tetragonal tungsten molybdenum oxide WMoO6 (P4mm, #99), -1.5% (001) biaxial strain by DFT-PBE → calculated band gap 0.2 eV
rutile TaO2 (P42/mnm), +0.5% biaxial strain in the (001) plane by DFT (LDA) → calculated band gap 0.0 eV; vs experiment: TaO2 (P42/mnm): band gap = 0.3 eV (film, spectroscopic ellipsometry)